First-principles data

formula & space group & functional & result & measured \\
\hline
C14H8N2 & P21/c, no. 14 & HSE & theoretical smallest valence-to-conduction band separation at the same k-point 3.06 eV; theoretical band gap with SOC 2.85 eV & - \\
PbLiCsSe2 & C2/m, no. 12 & HSE & theoretical smallest valence-to-conduction band separation at the same k-point 2.28 eV; theoretical band gap with SOC 1.95 eV; theoretical lowest direct bandgap including spin-orbit interaction 2.05 eV & - \\
C16H18Cl2N2OZn & P-1, no. 2 & HSE & theoretical smallest valence-to-conduction band separation at the same k-point 2.68 eV; theoretical band gap with SOC 2.62 eV & - \\
K2Fr2OI2 & I4/mmm, no. 139 & r2SCAN+rVV10 & theoretical smallest valence-to-conduction band separation at the same k-point 1.56 eV; theoretical band gap with SOC 1.54 eV; theoretical lowest direct bandgap including spin-orbit interaction 1.54 eV & - \\
Mg3Nb6O11 & P-3m1 & HSE & theoretical smallest valence-to-conduction band separation at the same k-point 1.69 eV; theoretical band gap with SOC 1.20 eV & - \\
K4Na2Fe(HF2)3F6 & P2 & HSE & theoretical smallest valence-to-conduction band separation at the same k-point 6.32 eV & - \\
CuGdOTe & P4/nmm, no. 129 & r²SCAN & theoretical smallest valence-to-conduction band separation at the same k-point 1.58 eV; theoretical band gap with SOC 1.30 eV & - \\
CuC8H16S4Br & I4 & HSE & theoretical smallest valence-to-conduction band separation at the same k-point 3.99 eV; theoretical band gap with SOC 3.88 eV & - \\
BiFeO5As & P-1, no. 2 & HSE & theoretical smallest valence-to-conduction band separation at the same k-point 2.75 eV; theoretical band gap with SOC 2.49 eV & - \\
SnGa4Te7 & Pc, no. 7 & HSE & theoretical smallest valence-to-conduction band separation at the same k-point 1.79 eV; theoretical band gap with SOC 1.49 eV; theoretical lowest direct bandgap including spin-orbit interaction 1.57 eV & - \\
UInBr6 & C2/m, no. 12 & HSE & theoretical smallest valence-to-conduction band separation at the same k-point 1.49 eV & - \\
cesium tetrachlorogallate (CsGaCl4) & Pnma, no. 62 & HSE & theoretical smallest valence-to-conduction band separation at the same k-point 6.15 eV; theoretical band gap with SOC 6.15 eV & - \\
NaRhF5 & C2/c & HSE & theoretical smallest valence-to-conduction band separation at the same k-point 2.53 eV & - \\
TaIn2Cl6 & I4/mmm, no. 139 & HSE & theoretical smallest valence-to-conduction band separation at the same k-point 1.38 eV & - \\
BaAg2SnS4 & I222 & HSE & theoretical smallest valence-to-conduction band separation at the same k-point 1.94 eV; theoretical band gap with SOC 1.39 eV; theoretical lowest direct bandgap including spin-orbit interaction 1.94 eV & band gap = 1.77 eV (powder, UV-Vis-NIR diffuse reflectance) \\
TaU2S6 & P21/c, no. 14 & HSE & theoretical smallest valence-to-conduction band separation at the same k-point 0.74 eV & - \\